Simulation summary

Task: estimate the AM05 result for a (112̄0)-oriented LaZnAsN surface [R3m, rhombohedral] (7.9 Å film).
Answer: work function Φ 3.70 eV

Task: estimate the r2SCAN meta-GGA result for the (110) surface of HfIr5Al4 [P4/mmm] (4.2 Å film).
Answer: average nearest-neighbor distance 2.606 angstrom, film thickness measured between the outermost atomic centers 2.429 angstrom and separation of the closest pair of atoms 2.577 angstrom

Task: estimate the SOGGA11 result for ordered CoSi₀.₅Ge₁.₅ [Pn3̄m, cubic].
Answer: calculated VBM–CBM gap 0.00 eV

Q: What does r2SCAN-L give for K₂RbAg₃O₆ [P2/m, monoclinic]?
A: The electron band mass is 0.80 m_e.

Q: What does r2SCAN meta-GGA give for Ba₁₀Sr₅O₁₃Br₂ [P1, triclinic] (far pair)?
A: The minimum Br–Br separation is 6.043 angstrom.

Q: What does HSE06 hybrid DFT give for a (112̄0)-oriented CdAlSbSe surface [R3m, rhombohedral] (15.2 Å film)?
A: The VBM depth below vacuum is 5.53 eV.

Task: estimate the r2SCAN+D3(BJ)-ATM result for Sr₆Ga₉Al₁₃Zn₂ [C222, orthorhombic] (far pair).
Answer: electronic density of states near the Fermi level (within about 0.4 eV) 0.219 states/eV per atom and pair association energy (negative favors association) 0.076 eV

Q: What does PET-OMat-S (machine-learned potential) give for a (100)-oriented BaNi₂SnSb surface [P4/nmm, tetragonal] (6.8 Å film)?
A: The surface energy σ is 0.64 J m⁻².

Q: What does r2SCAN meta-GGA give for Ag₂Zn₄AlGaSe₈ [Amm2, orthorhombic]?
A: The E_f is -0.73 eV/atom.

Q: What does DFT (PBEsol) give for Mg₂Zr₂PdPt₃ [Imm2, orthorhombic]?
A: The electronic density of states near the Fermi level (within about 0.4 eV) is 0.562 states/eV per atom and the excess enthalpy over a mechanical mixture of P63/mmc MgZrPd₂ and P63/mmc MgZrPt₂ is -10.11 meV per atom.

Q: What does r2SCAN meta-GGA give for neutral interstitial C in BaFe₂Al₉ [P6/mmm, hexagonal] (24-atom cell, from the pure elements) (remark: doubtful: it includes the strain energy of another functional's geometry)?
A: The formation energy is 2.30 eV.

Task: estimate the OFR2 result for Mo₂CoNiGe₂ [Pmc2₁, orthorhombic].
Answer: electronic density of states near the Fermi level (within about 0.4 eV) 0.800 states/eV per atom

Task: estimate the DFT (PBEsol) result for a Ge-on-B substitution in bandylite (H₄CuBO₄Cl) (1 in 4).
Answer: substitution energy E_sub 2.61 eV

Task: estimate the r2SCAN+D3(BJ) result for a neutral Se vacancy (site 7 of 8) in PtSnTa2Se8 [P3m1] (36-atom cell).
Answer: electronic density of states near the Fermi level (within about 0.4 eV) 0.293 states/eV per atom

Task: estimate the HSE06 hybrid DFT result for a (001)-oriented SrSeO₃ surface [P2₁/m, monoclinic] (18.7 Å film).
Answer: average nearest-neighbor distance 1.880 angstrom, film thickness measured between the outermost atomic centers 17.16 angstrom and separation of the closest pair of atoms 1.676 angstrom

Task: estimate the r2SCAN meta-GGA result for a neutral O vacancy (next to 1 H) in H2CuFe2As2O10 [P-1] (34-atom cell, from the pure elements) (remark: not the ground state).
Answer: formation energy 3.58 eV

Q: What does r2SCAN meta-GGA give for the neutral Sc vacancy (site 2 of 4) in YSc₄AlN₆ [Pm, monoclinic] (24-atom cell, from the pure elements)?
A: The formation energy is 9.85 eV.

Task: estimate the HSE06 hybrid DFT result for a Pb-on-Al substitution (site 6 of 6) in ordered AlP₀.₈₇₅As₀.₁₂₅ [Amm2, orthorhombic] (1 in 16) (remark: doubtful: it includes the strain energy of another functional's geometry).
Answer: substitution energy E_sub 2.79 eV

Task: estimate the DFT-LDA result for a (110) film of LiCl (about 12 Å thick, with Na for the outermost Li).
Answer: VBM depth below vacuum 5.33 eV

Q: What does DFT (PBEsol) give for a (100)-oriented LaBiTe surface [Pnma, orthorhombic] (12.0 Å film)?
A: The work function Φ is 4.34 eV.

Q: What does r2SCAN meta-GGA give for Rb2SnTe5 [Fmmm]?
A: The c lattice constant is 15.73 angstrom.

Task: estimate the r2SCAN meta-GGA result for Nb₃Sb [Pm3̄n, cubic].
Answer: volume per atom 18.4 A^3/atom
When Nb3Sb (Pm-3n) is measured, the volume is 18.19 Å³/atom (diffraction).

Task: estimate the r2SCAN+D3(BJ) result for MoReSe₄ [Cm, monoclinic].
Answer: calculated VBM–CBM gap 0.00 eV

Task: estimate the r2SCAN meta-GGA result for a (112̄0)-oriented film of BaRhTeO₆ (about 8 Å thick (on the ordered crystal's own axes), with Se for the outermost O) (remark: doubtful: the cell isn't fully relaxed).
Answer: calculated VBM–CBM gap 0.18 eV